formula & space group & system & method & remark & result & experimental value \\
\hline
InFe$_7$N$_2$ & Fm-3m, No. 225 & substitutional silicon on the indium site, site fraction 1/4 & r2SCAN & - & unit-cell edge length a 7.654 Å; avg. dopant–NN distance (12 neighbors) 2.636 Å; atomic volume change ΔΩ/Ω$_0$ -1.413 % & - \\
AlCo$_2$Si$_2$ & P-3m1, No. 164 & substitutional iridium on the aluminum site, site fraction 1/6 & r2SCAN & - & unit-cell edge length a 3.916 Å; c-axis lattice parameter 4.585 Å; avg. dopant–NN distance (6 neighbors) 2.475 Å; atomic volume change ΔΩ/Ω$_0$ 1.207 % & - \\
Pt$_3$Fe & P4/mmm, No. 123 & substitutional palladium on the platinum site (site 1 of 2), site fraction 1/24 & r2SCAN & - & unit-cell edge length a 3.900 Å; c-axis lattice parameter 3.849 Å; avg. dopant–NN distance (12 neighbors) 2.745 Å; atomic volume change ΔΩ/Ω$_0$ -0.087 % & - \\
InAgSe$_2$ & R-3m, No. 166 & substitutional strontium on the indium site, site fraction 1/7 & r2SCAN & - & unit-cell edge length a 4.019 Å; c-axis lattice parameter 19.70 Å; avg. dopant–NN distance (6 neighbors) 3.061 Å; atomic volume change ΔΩ/Ω$_0$ 1.770 % & - \\
In$_7$NP$_3$As$_3$ & Imm2, No. 44 & substitutional gallium on the indium site (site 7 of 7), site fraction 1/14 & r2SCAN & - & unit-cell edge length a 4.133 Å; lattice constant b 4.133 Å; c-axis lattice parameter 40.45 Å; avg. dopant–NN distance (4 neighbors) 2.391 Å; atomic volume change ΔΩ/Ω$_0$ -1.661 % & - \\
Nb$_2$Hf$_2$CN$_3$ & P2/m, No. 10 & - & r2SCAN & - & unit-cell edge length a 5.347 Å; lattice constant b 3.102 Å; c-axis lattice parameter 5.458 Å; mass density 10.95 g cm⁻³; average nearest-neighbor distance ⟨d$_{NN}$⟩ 2.204 Å; angle β between the conventional lattice vectors a and c 91.17 deg & - \\
NbGaSr$_2$O$_6$ & I4/m, No. 87 & - & r2SCAN & - & unit-cell edge length a 5.570 Å; c-axis lattice parameter 7.937 Å; mass density 5.852 g cm⁻³; average nearest-neighbor distance ⟨d$_{NN}$⟩ 2.114 Å; minimum nearest-neighbour distance 1.980 Å & a = 5.575 Å (X-ray powder diffraction) \\
TiCdTlCsO$_4$ & I-4, No. 82 & - & HSE06 & - & unit-cell edge length a 6.086 Å; c-axis lattice parameter 8.360 Å; mass density 6.023 g cm⁻³; average nearest-neighbor distance ⟨d$_{NN}$⟩ 2.145 Å; mean interatomic distance between cesium and its 4 nearest neighbouring atoms 3.055 Å; mean interatomic distance between thallium and its 4 nearest neighbouring atoms 2.817 Å & - \\
InAuHf & F-43m, No. 216 & substitutional cadmium on the gold site, site fraction 1/16 & r2SCAN & - & unit-cell edge length a 6.439 Å; avg. dopant–NN distance (8 neighbors) 2.837 Å; atomic volume change ΔΩ/Ω$_0$ 0.447 % & - \\
Pd$_2$Mg$_4$Ca & P4$_2$/mnm, No. 136 & substitutional tin on the magnesium site, site fraction 1/16 & r2SCAN & - & unit-cell edge length a 8.131 Å; c-axis lattice parameter 4.451 Å; avg. dopant–NN distance (9 neighbors) 2.926 Å; atomic volume change ΔΩ/Ω$_0$ 0.000 % & - \\
Al$_5$AgCo$_4$ & P4/mmm, No. 123 & substitutional gold on the silver site, site fraction 1/4 & PBEsol & - & unit-cell edge length a 2.817 Å; c-axis lattice parameter 15.36 Å; avg. dopant–NN distance (12 neighbors) 2.813 Å; atomic volume change ΔΩ/Ω$_0$ -0.022 % & - \\
TaSi$_2$ & P3$_2$12, No. 153 & substitutional gallium on the silicon site, site fraction 1/18 & r2SCAN & - & unit-cell edge length a 4.791 Å; c-axis lattice parameter 6.578 Å; avg. dopant–NN distance (14 neighbors) 2.861 Å; atomic volume change ΔΩ/Ω$_0$ 0.684 % & - \\
Au5In5Sn2Bi3 & R3m & Pt substituting for Au (next to 3 Bi, 2 In and 3 Sn), 6.67% Pt & r2SCAN & - & unit-cell edge length a 4.690 Å; c-axis lattice parameter 60.49 Å; avg. dopant–NN distance (8 neighbors) 2.887 Å; atomic volume change ΔΩ/Ω$_0$ -0.791 % & - \\
LaBaAsSe & R3m, No. 160 & - & HSE06 & - & unit-cell edge length a 4.496 Å; c-axis lattice parameter 22.57 Å; mass density 5.422 g cm⁻³; average nearest-neighbor distance ⟨d$_{NN}$⟩ 3.134 Å; mean interatomic distance between arsenic and its 6 nearest neighbouring atoms 3.170 Å & - \\
Ru$_3$NbTa$_2$ & P4/mmm, No. 123 & substitutional tin on the niobium site, site fraction 1/4 & r2SCAN & - & unit-cell edge length a 3.045 Å; c-axis lattice parameter 10.27 Å; avg. dopant–NN distance (14 neighbors) 2.961 Å; atomic volume change ΔΩ/Ω$_0$ -0.458 % & - \\
Cr3Fe3GeAs2 & P31m & Mn substituting for Fe, 1 in 9 & PBEsol & doubtful & unit-cell edge length a 5.899 Å; c-axis lattice parameter 3.679 Å; avg. dopant–NN distance (12 neighbors) 2.581 Å; atomic volume change ΔΩ/Ω$_0$ 0.343 % & - \\